Simulation summary

When wurtzite boron monoarsenide is calculated with DFT (LDA), the volume is 13.4 Å³/atom. Experiment gives BAs (F-43m) a volume of 13.63 Å³/atom (diffraction).

We ran GFN1-xTB (tight binding) on B2NAs (space group P-4m2) ((100)-plane biaxial strain: -1%) and found that its volume is 9.4 Å³/atom.

We ran DFT-r2SCAN on α-diplatinum silicide and found that its volume is 15.4 Å³/atom. Experimentally, it has a volume of 15.49 Å³/atom (diffraction).

We ran DFT-PBEsol on ScInGaN3 (space group P3m1) and found that its volume is 11.0 Å³/atom.

We ran DFT-r2SCAN on w-BN (space group P63mc) (-2.4% biaxial strain in the (10-10) plane) and found that its volume is 5.7 Å³/atom. In the lab, unstrained BN (F-43m) shows a volume of 5.91 Å³/atom (diffraction).

We ran rigid-ion Morse (force field) on rutile GeO2 (space group P42/mnm) (at 4 GPa) and found that its volume is 9.3 Å³/atom. When GeO2 (P42/mnm) at ambient pressure is measured, the volume is 9.21 Å³/atom (diffraction).

When AgAlS2 (space group P3m1) (+0.75% uniaxial strain along [0001]) is calculated with MACE-MPA-0 (machine-learned potential), the volume is 18.9 Å³/atom. Experimentally, unstrained AgAlS2 (P3m1) has a volume of 18.14 Å³/atom (diffraction).

When SiO2 (silicon(IV) oxide) (space group I4_1/amd) is calculated with revPBE+D3(BJ), the volume is 8.5 Å³/atom. In experiments on SiO2 (P3221), the volume is 12.56 Å³/atom (298 K, diffraction).

We ran PET-OMAD-S (machine-learned potential) on zircon lutetium vanadate and found that its volume is 12.9 Å³/atom. As measured, it has a volume of 12.80 Å³/atom (298 K, diffraction).

We ran MACE-MPA-0 (machine-learned potential) on Cu (space group Fm-3m) (-0.8% biaxial strain in the (001) plane) and found that its volume is 12.0 Å³/atom. When unstrained Cu (Fm-3m) is measured, the volume is 11.50 Å³/atom (diffraction).

When Ta (elemental tantalum) (space group Im-3m) (at 1.5 gigapascals) is calculated with DFT-r2SCAN, the volume is 17.9 Å³/atom. In experiments on Ta (Im-3m) at ambient pressure, the volume is 18.06 Å³/atom (diffraction).

We ran MS2 on AuBaAs (space group P-6m2) and found that its volume is 27.3 Å³/atom.

When CdCl2-type cadmium dibromide (space group R-3m) ((0001)-plane biaxial strain: +2.4%) is calculated with rev-vdW-DF2, the volume is 29.9 Å³/atom.

When BeZnS2 (space group P-4m2) is calculated with DFT-PBE, the volume is 17.2 Å³/atom.

We ran PET-OMAD-S+D3(BJ) (machine-learned potential) on MgGeAs2 (magnesium germanium diarsenide) (space group I-42d) and found that its volume is 23.8 Å³/atom.

We ran DFT-PBEsol on Heusler LiIrGa2 and found that its volume is 13.6 Å³/atom. Experimentally, LiIrGa2 (Fm-3m) has a volume of 13.53 Å³/atom (diffraction).

When L12 TiPd3 (uniaxial strain ∥ [001]: -0.8%) is calculated with SevenNet-0 (machine-learned potential), the volume is 15.2 Å³/atom. As measured, unstrained TiPd3 (Pm-3m) has a volume of 13.94 Å³/atom (diffraction).

When ordered Mg0.5Zn0.5O (space group R-3m) is calculated with SevenNet-0 (machine-learned potential), the volume is 9.9 Å³/atom.

When Ti3NbN4 (space group P4/mmm) is calculated with PET-OMat-S (machine-learned potential), the volume is 10.0 Å³/atom.

When Na2ClF (space group P4/mmm) is calculated with DFT-PBEsol, the volume is 18.1 Å³/atom.

We ran PET-OMAD-S (machine-learned potential) on HgZn2S3 (space group P3m1) and found that its volume is 21.1 Å³/atom.

When Be (beryllium) (space group P6_3/mmc) is calculated with DFT-PBEsol, the volume is 7.9 Å³/atom. In experiments on it, the volume is 8.11 Å³/atom (diffraction).

When rock salt scandium(III) nitride (uniaxial strain ∥ [001]: +1%) is calculated with DFT-r2SCAN, the volume is 11.4 Å³/atom. Measurements on unstrained ScN (Fm-3m) find a volume of 10.94 Å³/atom (diffraction).

When Cd2STe (space group P-4m2) is calculated with DFT-PBEsol, the volume is 29.3 Å³/atom.

We ran PET-MAD-S 1.6 (machine-learned potential) on LiScS2 (space group R-3m) and found that its volume is 17.9 Å³/atom.

We ran DFT-PBE on wurtzite InN (space group P63mc) and found that its volume is 16.5 Å³/atom. In experiments on InN (P63mc), the volume is 15.39 Å³/atom (diffraction).

When Li (space group Fm-3m) is calculated with DFT-r2SCAN, the volume is 21.0 Å³/atom. In the lab, it shows a volume of 21.35 Å³/atom (diffraction).

We ran PBE+SOC on L12 HfRh3 and found that its volume is 15.3 Å³/atom. Experimentally, HfRh3 (Pm-3m) has a volume of 14.96 Å³/atom (diffraction).

When ordered Ga0.75Al0.25Sb (space group P-4m2) is calculated with PET-OMAD-S (machine-learned potential), the volume is 28.7 Å³/atom.

When C15 HfW2 (space group Fd-3m) is calculated with RPBE, the volume is 18.8 Å³/atom. As measured, it has a volume of 18.16 Å³/atom (diffraction).

When zinc-blende AlP (space group F-43m) (+1% biaxial strain in the (001) plane) is calculated with MACE-MPA-0 (machine-learned potential), the volume is 20.8 Å³/atom.

When NbMo2CN2 (space group P-6m2) is calculated with DFT-PBEsol, the volume is 10.2 Å³/atom.